First-principles data

PET-MAD-S 1.6 (machine-learned potential) gives Al2ZnAg2S5 (space group Cm) a V/N of 20.9 Å3/atom.

SevenNet-0 (machine-learned potential) gives MnCo3 (space group P-6m2) a compression modulus of 209 GPa.

PBEsol predicts that antiferrodistortive strontium titanate (pressure: 3 GPa) has an electron effective mass m* of 0.58 m_e. Experimentally, SrTiO3 (I4/mcm) at ambient pressure has an electron mass of 1.5 m_e (single crystal, quantum oscillations).

GLLB-SC gives CoZnCsH6 (space group P312) (pressure: 3 GPa) an electron effective mass m* of 0.85 m_e.

PBEsol gives Ba4As2S (space group Fd-3m) a softest optical mode frequency at q = 0 (negative if unstable) of 31.06 1/cm.

BEEF-vdW gives CdRu3Ta8 (space group P4/mmm) an electronic density of states near the Fermi level (within about 0.4 eV) of 0.875 states/eV per atom.

LDA gives Cr3Nb3Ge2 (space group R32) an electronic density of states near the Fermi level (within about 0.2 eV) of 0.541 states/eV per atom.

PET-OMat-S (machine-learned potential) predicts that Fe3Sn (space group P63/mmc) (+0.5% biaxial strain in the (10-10) plane) has a V/N of 14.0 Å3/atom. When unstrained Fe3Sn (P63/mmc) is measured, the volume is 13.98 Å³/atom (diffraction).